Experiment gives unstrained InPS4 (I-4) a band gap of 3.44 eV. We ran DFT (LDA) on InPS4 (#82) (+1.5% isotropic strain within the (100) plane) and found that its calculated band-gap energy is 2.15 eV.

We ran DFT-PBE on MoO5W (#107) (at p = 9 GPa) and found that its calculated band-gap energy is 0.00 eV.

We ran DFT-PBE on ScBiTi2O6 (R3) and found that its calculated band-gap energy is 0.00 eV.

Experimentally, unstrained SiC (3C, F-43m) has a band gap of 2.4 eV (300 K). When 3C-SiC (F-43m) (+0.5% biaxial strain in the (001) plane) is calculated with PW91, the calculated band-gap energy is 1.33 eV.